| formula | space group | system | method | remark | phonon-limited basal-plane resistivity at room temperature [micro-ohm cm] | phonon-induced electrical resistivity in the c direction at room temperature [micro-ohm cm] | e-ph coupling constant | average distance an electron travels between collisions at room temperature [nm] | experimental value |
|---|---|---|---|---|---|---|---|---|---|
| RuIr | P4/mmm | - | GGA-PBEsol | - | 5.962 | 5.956 | 0.494 | 7.223 | - |
| Pt2Si | I4/mmm | - | GGA-PBEsol | - | 4.701 | 3.506 | 0.264 | 35.94 | Pt2Si (I4/mmm): resistivity 35.2 μΩ cm (film, 295 K, four-point probe) |
| hcp elemental magnesium | - | - | r²SCAN | - | 4.403 | 3.714 | 0.230 | 26.90 | resistivity 4.55 μΩ cm (single crystal, in the basal plane, 298 K), resistivity 3.94 μΩ cm (single crystal, along c, 300 K), electron–phonon coupling constant 0.35 |
| O1-lithium titanium disulfide | - | - | GGA-PBEsol | - | 58.71 | 210.3 | 0.699 | 1.983 | - |
| NiAs-type IrSn | - | - | GGA-PBEsol | doubtful | 7.909 | 17.27 | 0.338 | 12.12 | - |
| Li5Zn2 | R-3m | - | GGA-PBEsol | - | 20.66 | 16.34 | 0.679 | 5.417 | - |
| Ti2CGe MAX phase | - | - | r²SCAN | - | 17.11 | 22.89 | 0.364 | 7.429 | resistivity 30 μΩ cm (211 MAX phase, 300 K) |
| hexagonal close-packed zinc metal | - | external pressure of 15 GPa | GGA-PBEsol | - | 3.296 | 3.126 | 0.238 | 29.99 | Zn (P63/mmc) at ambient pressure: electron–phonon coupling constant 0.38 (by McMillan's formula, from measured Tc with mu* = 0.13); Zn (hexagonal, P63/mmc) at ambient pressure: resistivity 5.9 μΩ cm (single crystal, in the basal plane, 298 K), resistivity 6.15 μΩ cm (along c) |